Simulation summary

crystal & space group & theory & result & experimental value \\
\hline
NaSbI4 & C2/m & HSE06 & calculated minimum direct energy gap 2.17 eV & - \\
K₂PtAs₂ & Cmcm & HSE06 & calculated minimum direct energy gap 1.12 eV; theoretical density 4.89 g/cc; energy relative to competing phases -28 meV/atom & - \\
FeIrO₄ & I4₁md & HSE06 & calculated minimum direct energy gap 0.71 eV & - \\
ordered CuIn₀.₅Al₀.₅Te₂ & I4̄ & HSE06 & calculated minimum direct energy gap 1.55 eV & - \\
Mg₃MnSe₄ & P4̄3m & HSE06 & calculated minimum direct energy gap 3.34 eV; calculated Eg^SOC 3.27 eV & - \\
tin(II) thiocyanate & P1̄ & HSE06 & calculated minimum direct energy gap 3.24 eV; calculated Eg^SOC 3.14 eV & optical gap 3.37 eV (powder, diffuse reflectance) \\
defect pyrochlore RbNiCrF₆ & Imma & r²SCAN+U & calculated minimum direct energy gap 3.27 eV & - \\
zinc arsenate & P2₁/c & HSE06 & calculated minimum direct energy gap 4.56 eV; theoretical density 4.48 g/cc; energy relative to competing phases 12 meV/atom & Zn3(AsO4)2 (phase not stated): density 4.913 g/cm³ (288 K) \\
cubic diamond (carbon) & - & HSE06 & calculated minimum direct energy gap 6.99 eV & smallest direct gap 7.02 eV (diamond, single crystal, 295 K, type IIb, optical) \\
Mg2In2Te5 & P-3m1 & HSE06 & calculated minimum direct energy gap 1.15 eV & - \\
AgAsO₂ & C2 & HSE06 & calculated minimum direct energy gap 3.85 eV & - \\
Zn₃BeSe₄ & R3m & HSE06 & calculated minimum direct energy gap 2.83 eV & - \\
aluminum oxyfluoride & Pnma & HSE06 & calculated minimum direct energy gap 7.83 eV & - \\
AgMg2GaS4 & I-42m & HSE06 & calculated minimum direct energy gap 3.33 eV & - \\
CsBaCoF6 & F-43m & r²SCAN+U & calculated minimum direct energy gap 3.86 eV & - \\
Ba2Nb2O7 & P-1 & HSE06 & calculated minimum direct energy gap 6.07 eV & - \\
potassium magnesium hydride & Pm3̄m & HSE06 & calculated minimum direct energy gap 5.92 eV & - \\
ordered ZnTe₀.₂₅Se₀.₇₅ & I4̄2m & HSE06 & calculated minimum direct energy gap 2.24 eV & - \\
AlF3 & Pm-3m & HSE06 & calculated minimum direct energy gap 10.95 eV & AlF3 (R-3c): band gap 11.0 eV (approximate value) \\
PNF2 & Cmc21 & HSE06 & calculated minimum direct energy gap 7.48 eV & - \\
grossular garnet Ca₃Al₂Si₃O₁₂ & - & HSE06 & calculated minimum direct energy gap 7.13 eV & - \\
LaSc₃Te₆ & P2₁/m & HSE06 & calculated minimum direct energy gap 0.53 eV; calculated Eg^SOC 0.35 eV; theoretical density 5.73 g/cc; energy relative to competing phases 34 meV/atom & - \\
ordered CuInSe₀.₅S₁.₅ & C2 & HSE06 & calculated minimum direct energy gap 1.09 eV; calculated Eg^SOC 1.08 eV & CuInSe0.5S1.5 (alloy, I-42d): band gap 1.3 eV (film, spray pyrolysis); CuInSe0.5S1.5 (alloy, I-42d): band gap 1.33 eV (film, 295 K, optical transmission) \\
chalcopyrite MgSnAs₂ & - & r²SCAN+rVV10 & calculated minimum direct energy gap 1.01 eV & - \\